1. zirconium(IV) oxide (Pca2_1, No. 29): DFT (PBE) cell length a 5.324 angstrom, lattice parameter b 5.101 angstrom, c-axis length 5.130 angstrom, calculated density 5.874 g/cm³, mean nearest-neighbor separation 2.077 angstrom, minimum first-shell coordination distance d_min of Zr 2.047 angstrom [lab value: a = 5.26, b = 5.068, c = 5.077 Å (diffraction, on the paper's own axes); ZrO2 (monoclinic, P21/c): density 5.82 g/cm³]
2. Ti3W2VN6 (Amm2), at 6 GPa: DFT (PBE) longest N bond length in the first coordination shell 2.167 angstrom, dilatation ΔV/V -1.873 %
3. Pt3Cu (Pmmm), at 7.5 GPa: MEAM (force field) lowest zone-centre optic mode frequency (negative when imaginary) 93.35 cm^-1
4. wurtzite GaAs (P63mc), -0.8% uniaxial strain along [1-100]: DFT (PBEsol) mean strain normal to the load axis 0.190 %